Al2Si2O7, (010)-oriented film, about 12 Å thick (on the ordered crystal's own axes), with In for the outermost Al by PBEsol → ionization potential (IP) 6.19 eV
ZrMnCu4 (F-43m) by LDA → net spin moment 0.56 μB per atom
LaRhNiSnAs (P4/nmm), neutral As vacancy, 30-atom cell, from the pure elements by PBEsol → ΔEf 3.39 eV
Sc4Pd2Al (R-3m), (0001) slab, 22.0 Å film by WC → density of states N(E) averaged over approximately EF ± 0.2 eV 0.764 states/eV per atom
FeNb2O6 (C2/m), (010) surface, 7.5 Å film by HSEsol → net spin moment 0.44 μB per atom
Np2Rh2In (P4/mbm) by r²SCAN (remark: doubtful: it includes the strain energy of another functional's geometry) → E_f -0.59 eV atom⁻¹
ordered InTe0.25Se0.5S0.25 (Pm), Pb_In (site 4 of 8), 1 in 16 by LDA (remark: doubtful: the moment doesn't fit the electron count, so bands are partly filled on this k-mesh) → M_tot per cell 0.630 μB, maximum site-projected spin moment 0.082 μB
TlInTiF6 (Cm), (010) slab, 6.0 Å film by HISS → ionization potential (IP) 6.71 eV
Sr3BeN2O (P4/mmm), (110) surface, 5.3 Å film by r2SCAN+rVV10 → ionization potential (IP) 2.77 eV
BaPt2Ga2 (P4/nmm) by PBEsol → softest optical mode frequency at q = 0 (negative if unstable) 42.90 cm-1
Fr2NiCl6 (Fm-3m), (110) slab, 10.9 Å film by EV93 → conduction band minimum below the vacuum level 5.51 eV
NaCoF3 (Pnma) by PBEsol (remark: not the ground state) → V/N 11.6 Å^3/atom; vs observed: volume 11.83 Å³/atom (293 K, diffraction)